DFT results

Li2ScAg2 (C2/m), (110) surface, 10.4 Å film
functional: DFT (PBEsol)
average nearest-neighbor distance: 2.673 Å
distance between the top and bottom atomic planes of the slab: 10.74 Å
min. internuclear distance: 2.551 Å

Ca4SnPbO8 (P2/m)
functional: MACE-MPA-0 (machine-learned potential)
bulk modulus B: 112 GPa

ordered Sn0.5Ge0.5Te0.25Se0.75 (Cm, monoclinic)
functional: DFT (PBE)
excess enthalpy over a mechanical mixture of Pm SnGeTe2 and Pm SnGeSe2: -2.344 meV atom⁻¹
maximum phonon frequency at Γ (simulation cell): 174.7 cm⁻¹

intermetallic NiCu3 (Pmmm, orthorhombic), (110) face, 4.1 Å film
functional: DFT (PBEsol)
work function φ: 5.0 eV

CrTaSe4 (chromium tantalum selenide) (Pmn21, orthorhombic), nanosheet, 1 layer
functional: DFT (PBE)
total magnetic moment per atom: 0.5 μB per atom

molybdic oxide-II (P21/m, monoclinic), nanosheet, 3 layers
functional: vdW-DF-C09
electron affinity χ: 6.4 eV
experiment: MoO3 (Pnma): electron affinity 6.4 eV

NbSiC2 (P3m1), Ta substituting for Nb, 1 in 9
functional: SevenNet-l3i5 (machine-learned potential)
ΔE_sub: -0.2 eV

Hf2Zr2TiN5 (R-3m), B substituting for N (next to 3 Hf and 3 Zr), 20% B
functional: rVV10
density of electronic states g(E) within roughly 0.4 eV on either side of the Fermi level: 0.409 states/eV per atom

WRuP2 (Pmn21)
functional: PET-MAD-S 1.6 (machine-learned potential)
lowest zone-center optical phonon frequency (negative if imaginary): 96.29 cm⁻¹

ordered Sn0.25Si0.25Ge0.5 (P-4m2, tetragonal)
functional: DFT (PBE)
D_calc: 4.728 g/cm³
average nearest-neighbor distance: 2.514 Å
avg. distance from Si to its 4 NNs: 2.472 Å
avg. distance from Sn to its 4 NNs: 2.642 Å

CdSnP2 (cadmium tin phosphide) (R3m, rhombohedral), antimony atom occupying a tin lattice site (Sb_Sn), 1 in 7
functional: DFT-LDA
remark: doubtful: it includes the strain energy of another functional's geometry
ΔE_sub: 1.0 eV

ordered Mg0.75Zn0.25GeO3 (C2, monoclinic)
functional: HSE06@PBE
theoretical electronic band gap: 4.3 eV

B2 ruthenium monosilicide, (110) face, 4.2 Å film
functional: DFT (PBE)
density of electronic states g(E) within roughly 0.2 eV on either side of the Fermi level: 0.784 states/eV per atom

NbV3O8 (niobium vanadium oxide) (C222, orthorhombic)
functional: DFT-LDA
remark: doubtful: the cell and its end members may not have kept one structure
excess enthalpy over a mechanical mixture of I41/amd NbO2 and I41/amd VO2: -9.228 meV atom⁻¹

fcc copper, (110) face, 3.8 Å film
functional: EAM (force field)
surface energy γ: 1.4 J/m2
experiment: Cu (Fm-3m): mean surface energy 1.65 J/m² (solid-vapor)

InAs (indium(III) arsenide), (110)-oriented slab, about 9 Å thick, with N for the outermost As
functional: HSE06@PBE
remark: doubtful: the gap is so narrow that the bands may be crossed or inverted
theoretical Eg^dir: 0.016 eV

ordered MoS0.25SeTe0.75 (P3m1, trigonal), neutral selenium-on-tellurium antisite defect (Se_Te) (site 1 of 3), 48-atom cell, from the pure elements
functional: DFT-LDA
remark: doubtful: it includes the strain energy of another functional's geometry
formation energy: -0.8 eV

WGeSi (I4mm, tetragonal), (100) face, 8.1 Å film
functional: DFT-LDA
work function φ: 5.1 eV

intermetallic MgLaGa (P-62m, hexagonal)
functional: DFT (PBE)
D_calc: 5.011 g/cm³
average nearest-neighbor distance: 3.032 Å
a-axis lattice constant: 7.595 Å
lattice parameter c: 4.636 Å
avg. distance from Ga to its 9 NNs: 3.109 Å
experiment: a = 7.602, c = 4.596 Å

osbornite (titanium mononitride), (110) face, 4.5 Å film
functional: DFT (PBEsol)
work function φ: 3.3 eV
experiment: TiN (Fm-3m): work function 4.7 eV

MgS (P63mc)
functional: DFT-LDA
theoretical width of the largest electronic gap close to EF: 3.360 eV
theoretical HOMO-LUMO gap: 3.360 eV

wurtzite AlN (P63mc), (10-10) surface, 16.2 Å film
functional: DFT (PBEsol)
surface energy γ: 2.3 J/m2

PtPdSi2 (platinum palladium silicide) (P21/m, monoclinic), germanium atom occupying a silicon lattice site (Ge_Si) (site 1 of 2), 25% Ge
functional: DFT (PBEsol)
density of electronic states g(E) within roughly 0.4 eV on either side of the Fermi level: 0.257 states/eV per atom

Pd (palladium), (111)-oriented slab, about 13 Å thick
functional: DFT (PBEsol)
work function φ: 5.4 eV

MgCdZnO3 (Cm), neutral O vacancy (next to 2 Cd, 1 Mg and 1 Zn), 36-atom cell, from the pure elements
functional: MACE-MPA-0+D3(BJ) (machine-learned potential)
formation energy: 3.6 eV

BiSeI (Pnma), (010) surface, 4.2 Å film
functional: DFT (PBEsol)
electron affinity χ: 4.0 eV
experiment: BiSeI (Pnma): electron affinity 4.1 eV (film, UPS ionisation energy minus the measured optical gap)

YFeNiSi2 (I-4m2)
functional: PET-OMat-S (machine-learned potential)
lowest zone-center optical phonon frequency (negative if imaginary): 172.3 cm⁻¹

Ta (tantalum metal), (001)-oriented slab, about 13 Å thick
functional: DFT (PBE)
theoretical electronic band gap: 0.0 eV

CsI (Fm-3m), (001) surface, 7.8 Å film
functional: DFT (r2SCAN)
theoretical Eg^dir: 4.611 eV
experiment: bulk CsI (Pm-3m): band gap 6.2 eV

Ni2GeSi (P21/m), (010) surface, 8.4 Å film
functional: DFT-LDA
work function φ: 4.7 eV

TaNb2Se6 (C2/m), sheet, 1 layer
functional: PBE+D3(BJ)
density of electronic states g(E) within roughly 0.2 eV on either side of the Fermi level: 0.657 states/eV per atom

Y3As2P (Immm, orthorhombic)
functional: DFT (PBEsol)
avg. distance from P to its 6 NNs: 2.827 Å